Calculated properties

According to GGA-PBE, LiZn [P4/mmm] has a volume of 14.9 Å³/atom. In the lab, LiZn (Fd-3m) shows a volume of 15.14 Å³/atom (diffraction). At the GGA-PBEsol level, Hg2 S1 Se1 [Cm] shows an energy relative to the Cm order of 1.702 meV/atom. At the GGA-PBE level, Ge1 Si5 W3 [Imm2] (remark: doubtful) shows a density of states within about 0.2 eV of the Fermi level of 0.110 states/eV per atom. According to HSE06@PBE, O1 Sn1 [Pmn21] has a computed smallest direct gap of 2.552 eV. As measured, O1 Sn1 (P4/nmm) has a smallest direct gap of 2.5 eV. At the GGA-PBEsol level, Ce1 O6 Th2 [Immm] (remark: doubtful) shows a hole mass (harmonic mean over directions) of 1.221 m_e. According to revTPSS, Fe1 O3 Sb1 [R3c] (+1% biaxial strain in the (0001) plane, other dimensions held) has a largest spin moment on one atom of 3.772 μB. According to LDA, Hf1 Nb1 Si4 Ta2 [Pmm2] has a volume of 15.8 Å³/atom. At the MACE-MPA-0 (machine-learned potential) level, Al1 Ga1 In2 P4 [P-42m] shows a shear modulus (Hill average) of 38.14 GPa, a Young's modulus (Hill average) of 98.87 GPa, an elastic constant C11 of 115.7 GPa, an elastic constant C12 of 63.12 GPa, an elastic constant C13 of 63.88 GPa and an elastic constant C33 of 114.9 GPa. According to GGA-PBE, rock-salt LiH has a shear modulus (Hill average) of 44.37 GPa, a Young's modulus (Hill average) of 95.27 GPa, an elastic constant C11 of 84.77 GPa, an elastic constant C12 of 13.48 GPa and an elastic constant C44 of 51.36 GPa. As measured, it has a shear modulus of 36 GPa (isotropic average of measured elastic constants), a Young's modulus of 76 GPa (polycrystal, 298 K, 7Li isotope, ultrasound), a C11 of 67.2 GPa (B1, single crystal, 298 K), a C12 of 15 GPa (single crystal, ultrasonic) and a C44 of 42.4 GPa (single crystal, ultrasonic sound velocity). At the GGA-PBEsol level, Sr2TiSnO6 [P4/mmm] shows a volume of 12.6 Å³/atom. According to r²SCAN, C1 Nb1 [F-43m] (-0.75% uniaxial strain along [111]) has a density of states within about 0.2 eV of the Fermi level of 0.443 states/eV per atom, a mean Fermi velocity of 5.839 10⁵ m/s, an energy relative to the unstrained cell of 0.563 meV/atom and a uniaxial stress, positive in tension of -1.604 GPa. At the PBE+D3(BJ) level, cubic CsPbF3 (+0.75% biaxial strain in the (001) plane) shows a volume of 23.2 Å³/atom. As measured, unstrained CsPbF3 (Pm-3m) has a volume of 22.12 Å³/atom (diffraction). According to GFN1-xTB (tight binding), Pb5Se3Te2 [C2/m] (-0.8% biaxial strain in the (0001) plane) has a volume of 27.4 Å³/atom. At the LDA level, yavapaiite-type BaMoP2O8 (+2% uniaxial strain along [001]) shows a net moment of 0.17 μB/atom. At the GGA-PBEsol level, N2 Nb1 Ta1 [P-3m1] (P-3m1 order with 12% unlike pairs) shows a computed band gap of 0.00 eV. According to GGA-PBEsol, Mn1 S2 [Pa-3] (-2.25% uniaxial strain along [111], other dimensions held) has a net moment of 0.33 μB/atom.